{"compound": "Co8Sn4Ti3V", "space_group": "Pm-3m", "method": "MACE-MPA-0 (machine-learned potential)", "volume [Å³ per atom]": 13.8}
{"compound": "Mg4S5Zn (100)", "space_group": "C2/m", "system": "21.2 Å slab", "method": "HSE06@PBE", "ionization potential [eV]": 5.77}
{"compound": "ThCr2Si2-type Ir2Si2Y", "system": "Ge replacing Si, substitution level 1/10", "method": "r2SCAN", "lattice constant a [Å]": 4.071, "lattice constant c [Å]": 9.959, "mean distance from the doped site to its 5 nearest neighbours [Å]": 2.467, "change in volume per atom [%]": 0.680}
{"compound": "Al5In3Sb8", "space_group": "Pm", "method": "PBE", "calculated widest gap near the Fermi level [eV]": 0.615, "calculated gap between filled and empty levels [eV]": 0.615}
{"compound": "Bi2SbGaTe6", "space_group": "Cm", "system": "sheet, 1 layer", "method": "r2SCAN+rVV10", "remark": "doubtful", "electron affinity [eV]": 4.81}
{"compound": "As4Ca4GaLi (010)", "space_group": "Cm", "system": "4.2 Å slab", "method": "HSE06@PBE", "ionization potential [eV]": 4.87}
{"compound": "NbSSe", "space_group": "Pm", "system": "neutral H interstitial, 36-atom cell, from the pure elements", "method": "r2SCAN+D3(BJ)", "defect formation energy [eV]": -0.60}
{"compound": "HfNTi", "space_group": "Cmmm", "method": "LDA", "remark": "doubtful: it includes the strain energy of another functional's geometry", "energy of formation [eV per atom]": -1.73}
{"compound": "AlBN2", "space_group": "R3m", "system": "Ge replacing Al, substitution level 1/7", "method": "r2SCAN", "lattice constant a [Å]": 2.851, "lattice constant c [Å]": 14.04, "mean distance from the doped site to its 4 nearest neighbours [Å]": 1.834, "change in volume per atom [%]": 0.397}
{"compound": "Ba3N", "space_group": "P-31m", "method": "PBEsol", "density of states within about 0.4 eV of the Fermi level [states/eV per atom]": 0.857}
{"compound": "Ag", "experiment": "shear modulus = 28 GPa (single crystal), Young's modulus = 83 GPa (polycrystal, annealed, commercial purity), C11 = 122 GPa (cubic, single crystal, 298 K, adiabatic), C12 = 92 GPa (cubic, 298 K), C44 = 43.7 GPa (single crystal)", "method": "PBE", "density of states within about 0.4 eV of the Fermi level [states/eV per atom]": 0.269, "shear modulus (Hill average) [GPa]": 27.60, "Young's modulus (Hill average) [GPa]": 75.04, "elastic constant C11 [GPa]": 105.3, "elastic constant C12 [GPa]": 80.87, "elastic constant C44 [GPa]": 47.17}
{"compound": "NbSe8Ta3", "system": "two-dimensional crystal", "method": "PBEsol", "density of states within about 0.4 eV of the Fermi level [states/eV per atom]": 0.634}
{"compound": "CHf2N (110)", "space_group": "P4/mmm", "system": "4.6 Å slab", "method": "r2SCAN", "work function [eV]": 2.53}
{"compound": "KBiS2", "system": "(11-20) film, about 10 Å thick, with Rb for the outermost K", "method": "HSE06@PBE", "electron affinity [eV]": 2.71}
{"compound": "L12 TiZn3", "space_group": "Pm-3m", "method": "PBEsol", "density of states within about 0.4 eV of the Fermi level [states/eV per atom]": 0.705}
{"compound": "CrOCl", "system": "sheet", "method": "LDA", "largest spin moment on one atom [μB]": 2.779}
{"compound": "InN", "experiment": "volume = 15.39 Å³/atom (diffraction)", "method": "PBE", "volume [Å³ per atom]": 16.0}
{"compound": "MgSn2Ge3O6", "system": "sheet", "method": "PBEsol", "calculated band gap [eV]": 2.56}
{"compound": "CdPbSeSnTe2", "space_group": "Cm", "method": "PBE", "remark": "doubtful: it includes the strain energy of another functional's geometry", "energy of mixing from PbCdSnTe3 and PbCdSnSe3 in the Cm structure [meV/atom]": 13.86}
{"compound": "ferroelectric LiO3Ta", "space_group": "R3c", "experiment": "smallest direct gap = 4.9 eV (298 K)", "method": "HSE06@PBE", "calculated smallest direct gap [eV]": 5.602}
{"compound": "AlGa3O6", "space_group": "Cm", "method": "PBE", "lattice constant a [Å]": 12.31, "lattice constant b [Å]": 3.040, "lattice constant c [Å]": 5.838, "density [g/cm³]": 5.204, "mean distance to the nearest neighbour [Å]": 1.878, "β of the conventional cell [°]": 104.0}
{"compound": "B2CoFe (010)", "space_group": "Pmc2_1", "system": "11.7 Å slab", "method": "PBEsol", "net moment [μB per atom]": 0.32}
{"compound": "KBBF (BBe2F2KO3)", "experiment": "optical gap = 9.7 eV (7 K, lowest)", "method": "PBEsol", "calculated widest gap near the Fermi level [eV]": 5.990, "calculated gap between filled and empty levels [eV]": 5.990}
{"compound": "Bi4GeSe8Sn", "space_group": "Cm", "system": "two-dimensional crystal, 1-layer", "method": "PBEsol+D3(BJ)", "remark": "doubtful", "work function [eV]": 5.33}
{"compound": "AgZn2", "space_group": "P6_3/mmc", "system": "Ga replacing Zn (6-fold site), 12.5% Ga-doped", "method": "r2SCAN", "change in volume per atom [%]": 1.645}
{"compound": "zinc-blende InP", "space_group": "F-43m", "system": "(110) surface, 6.2 Å film", "experiment": "bulk InP (cubic (-43m), F-43m): band gap = 1.35 eV", "method": "HSEsol", "calculated band gap [eV]": 1.10}
{"compound": "normal spinel Ga2MgO4", "experiment": "a = 8.28 Å (spinel, polycrystal), density = 5.317 g/cm³ (spinel, single crystal, X-ray density)", "method": "PBE", "lattice constant a [Å]": 8.457, "density [g/cm³]": 5.002, "mean distance to the nearest neighbour [Å]": 2.001, "mean distance from Ga to its 6 nearest neighbours [Å]": 2.026}
{"compound": "GeO4Ti (010)", "space_group": "Cmmm", "system": "12.9 Å slab", "method": "r2SCAN+rVV10", "remark": "doubtful: it includes the strain energy of another functional's geometry", "surface energy [J/m²]": 1.33}
{"compound": "Al2SbBi", "space_group": "I-42d", "method": "PBEsol+D3(BJ)", "calculated band gap [eV]": 0.35}
{"compound": "Cl4MgZn", "space_group": "C2/m", "system": "two-dimensional crystal, 2 layers thick", "method": "PBEsol+D3", "remark": "doubtful", "hole mass (harmonic mean over directions) [m_e]": 1.052}
{"compound": "zinc-blende GeSn", "method": "PBE", "volume [Å³ per atom]": 30.0}
{"compound": "ZnO", "space_group": "F-43m", "system": "(110) surface, 4.8 Å film", "method": "Tersoff (force field)", "surface energy [J/m²]": 0.65}